First-principles data

When Er2S4Sr (Pnma) is calculated with DFT-HSE06 (remark: 4f levels left out), the theoretical smallest valence-to-conduction band separation at the same k-point is 2.72 eV. In experiments on Er2S4Sr (Pnma), the band gap is 3.54 eV (orthorhombic).
When BaCd2Cl6 (P-31m) is calculated with DFT-HSE06, the theoretical smallest valence-to-conduction band separation at the same k-point is 5.51 eV and the theoretical E_g^SOC is 5.34 eV.
When MoO6Sr2Zn (I4/m) is calculated with DFT-HSE06, the theoretical smallest valence-to-conduction band separation at the same k-point is 3.79 eV and the theoretical E_g^SOC is 3.63 eV. Measurements on MoO6Sr2Zn (I4/m) find a band gap of 2.7 eV (powder, diffuse reflectance).
We ran LAK on P2SrZn2 (P-3m1) and found that its theoretical smallest valence-to-conduction band separation at the same k-point is 1.59 eV and its theoretical E_g^SOC is 1.45 eV. As measured, it has a smallest direct gap of 1.89 eV (powder, diffuse reflectance) and a band gap of 1.7 eV (powder, diffuse reflectance).
When Al2BaO7Sb2 (R32) is calculated with DFT-HSE06, the theoretical smallest valence-to-conduction band separation at the same k-point is 4.74 eV.
When Li6Nb2O7 (P-1) is calculated with DFT-HSE06, the theoretical smallest valence-to-conduction band separation at the same k-point is 1.45 eV.
When Ga4O9Sr3 (P-1) is calculated with DFT-HSE06, the theoretical smallest valence-to-conduction band separation at the same k-point is 4.70 eV.
We ran DFT-HSE06 on Mg2ZnS3 (Cmc21) and found that its theoretical smallest valence-to-conduction band separation at the same k-point is 4.23 eV.
We ran DFT-HSE06 on anti-Ruddlesden-Popper OP2Sr4 and found that its theoretical smallest valence-to-conduction band separation at the same k-point is 1.99 eV.
We ran DFT-HSE06 on CdMgO2 (R-3m) and found that its theoretical smallest valence-to-conduction band separation at the same k-point is 3.42 eV.
We ran DFT-HSE06 on B3LaO6 (C2/c) and found that its theoretical smallest valence-to-conduction band separation at the same k-point is 7.34 eV, its theoretical E_g^SOC is 7.34 eV, its calculated density is 4.20 g/cc and its decomposition energy (negative if stable) is 8 meV atom⁻¹. Measurements on it find a density of 4.219 g/cm³ (single crystal, calculated from X-ray cell).
When Sc4SeTe5 (C2/m) is calculated with DFT-HSE06, the theoretical smallest valence-to-conduction band separation at the same k-point is 1.20 eV.
We ran DFT-HSE06 on rock-salt GaN (Fm-3m) and found that its theoretical smallest valence-to-conduction band separation at the same k-point is 4.14 eV. Experimentally, GaN (P63mc) has a band gap of 3.4 eV (bulk).
We ran r2SCAN+U on NiSb2O4 (P42/mbc) and found that its theoretical smallest valence-to-conduction band separation at the same k-point is 2.44 eV.
When F3Ni (R-3) is calculated with r2SCAN+U, the theoretical smallest valence-to-conduction band separation at the same k-point is 1.59 eV.
When marcasite-type OsP2 is calculated with DFT-HSE06, the theoretical smallest valence-to-conduction band separation at the same k-point is 1.84 eV, the calculated density is 9.60 g/cc and the decomposition energy (negative if stable) is -152 meV atom⁻¹. In the lab, OsP2 (Pnnm) shows a density of 9.531 g/cm³ (300 K).
We ran DFT-HSE06 on B4COCl6 (R3m) and found that its theoretical smallest valence-to-conduction band separation at the same k-point is 5.37 eV.
When B4DyW (Pbam) is calculated with DFT-HSE06 (remark: 4f levels left out), the theoretical smallest valence-to-conduction band separation at the same k-point is 0.53 eV and the theoretical E_g^SOC is 0.40 eV.
When monoclinic BLiO2 is calculated with DFT-HSE06, the theoretical smallest valence-to-conduction band separation at the same k-point is 7.46 eV. In experiments on it, the optical gap is 7.56 eV (vacuum-UV transmission cutoff).
When ye'elimite (Ca4Al6O12(SO4)) (I-43m) is calculated with DFT-HSE06, the theoretical smallest valence-to-conduction band separation at the same k-point is 6.57 eV.
We ran DFT-HSE06 on pyrochlore Hf2O7Y2 and found that its theoretical smallest valence-to-conduction band separation at the same k-point is 4.80 eV and its theoretical E_g^SOC is 4.72 eV.
We ran DFT-HSE06 on NPSr3 (Pm-3m) and found that its theoretical smallest valence-to-conduction band separation at the same k-point is 1.30 eV.
When Ba5Bi2S6Te2 (P-3m1) is calculated with DFT-HSE06, the theoretical smallest valence-to-conduction band separation at the same k-point is 1.11 eV.
When As4SiSnZn2 (I-4) is calculated with DFT-HSE06, the theoretical smallest valence-to-conduction band separation at the same k-point is 1.37 eV.